Within HSE06, Al₂MgS₄ [Fd-3m] is found to have a calculated band gap of 3.52 eV. In the lab, Al2MgS4 (Pnma) shows a band gap of 4.14 eV (single crystal, 300 K, optical energy gap).